formula; space group; case; theory; remark; top optical phonon [cm-1]; measured
rutile SnO2; P42/mnm; +2% biaxial strain in the (001) plane, other dimensions held; MACE-MPA-0 (machine-learned potential); without LO-TO splitting; 661; unstrained SnO2 (rutile, P42/mnm): highest zone-centre phonon 779.2 cm⁻¹ (powder, Raman)
O2SnTi; R-3m, no. 166; -; SevenNet-l3i5 (machine-learned potential); without LO-TO splitting; 544; -
Al4PAs2Sb; Amm2; -; SevenNet-l3i5+D3(BJ) (machine-learned potential); without LO-TO splitting; 383; -
Ag2CuSb; Pmm2, no. 25; -; SevenNet-l3i5 (machine-learned potential); without LO-TO splitting; 138; -
AlN2Sc; R-3m, no. 166; -; PET-OMat-S (machine-learned potential); without LO-TO splitting; 666; -
gamma-AlTi; -; pressure: 3 GPa; GGA-PBEsol; without LO-TO splitting; 326; -
CdSeSnTe; R3m, no. 160; -; rVV10; without LO-TO splitting; 125; -
MgO; P42/mnm; -; GGA-PBEsol; without LO-TO splitting; 608; MgO (rocksalt, Fm-3m): highest zone-centre phonon 396 cm⁻¹ (single crystal, 300 K, infrared spectroscopic ellipsometry)
zinc-blende CdS; -; -; GGA-PBEsol; without LO-TO splitting; 232; CdS (F-43m): highest zone-centre phonon 246 cm⁻¹ (film, 4.1 nm, 100 K, in situ resonant Raman)
Ge5Si; P3m1, no. 156; pressure: 1 GPa; PET-OMat-S (machine-learned potential); without LO-TO splitting; 385; -
CdHfIn2O6; P-6m2, no. 187; -; MACE-MPA-0 (machine-learned potential); without LO-TO splitting; 606; -
AlW; Cmmm, no. 65; -; MACE-MPA-0 (machine-learned potential); without LO-TO splitting; 266; -
AuBiSr; P6_3/mmc, no. 194; (10-10) in-plane biaxial strain of +1%; SevenNet-l3i5 (machine-learned potential); without LO-TO splitting; 90; -
NiFePBr; -; sheet; GGA-PBEsol; without LO-TO splitting; 438; -
GeSn; I-4m2, no. 119; -; GGA-PBEsol; without LO-TO splitting; 157; -
O5Ta2; Pmmn, no. 59; +2.25% equibiaxial strain in (001), other strain components zero; GGA-PBEsol; without LO-TO splitting; 900; -
C2SiTa; P6_3mc, no. 186; -; MACE-MPA-0 (machine-learned potential); without LO-TO splitting; 611; -
AlLaTe3; I-4m2, no. 119; -; PET-OMat-S+D3(BJ) (machine-learned potential); without LO-TO splitting; 327; -
NiRu; P4/mmm, no. 123; -; CHGNet 0.3.0 (machine-learned potential); without LO-TO splitting; 181; -
Na2TaNbO6; P4/mmm; -; r²SCAN; without LO-TO splitting; 896; -
AlIn2N3; I-4m2, no. 119; -; PET-OMat-S (machine-learned potential); without LO-TO splitting; 626; -
alpha-KHF2; I4/mcm; +1.5% uniaxial strain along [100], other dimensions held; GGA-PBE; without LO-TO splitting; 1502; unstrained KHF2 (I4/mcm): highest zone-centre phonon 1450 cm⁻¹ (infrared absorption between 90 and 293 K)
Cd3Hg2S2Te3; Cm, no. 8; -; PET-OMat-S (machine-learned potential); without LO-TO splitting; 248; -
In2NP; Pmc2_1, no. 26; uniaxial strain ∥ [100]: +2%; r2SCAN+rVV10; without LO-TO splitting; 526; -
Al3AsSb2; Imm2, no. 44; (001) in-plane biaxial strain of +0.8%; LDA; without LO-TO splitting; 344; -
GeO8Si2Sn; Cmm2, no. 35; -; SevenNet-l3i5 (machine-learned potential); without LO-TO splitting; 843; -
Ga4AlAs5; I-4m2; -; GFN1-xTB (tight binding); without LO-TO splitting; 337; -
Ca3CdO4; Cmmm, no. 65; -; PET-OMAD-S (machine-learned potential); without LO-TO splitting; 457; -
AlBa2O6Ta; P4/mmm, no. 123; -; MACE-MPA-0 (machine-learned potential); without LO-TO splitting; 657; -
GeSe; -; two-dimensional crystal, lattice parameters set to GeS values; GGA-PBEsol; without LO-TO splitting; 225; -
AsGaIn3PSb2; Pmm2, no. 25; uniaxial strain ∥ [001]: -1%; PET-OMat-S (machine-learned potential); without LO-TO splitting; 285; -
Bi2IrAlO6; P4/mmm; -; GGA-PBEsol; without LO-TO splitting; 753; -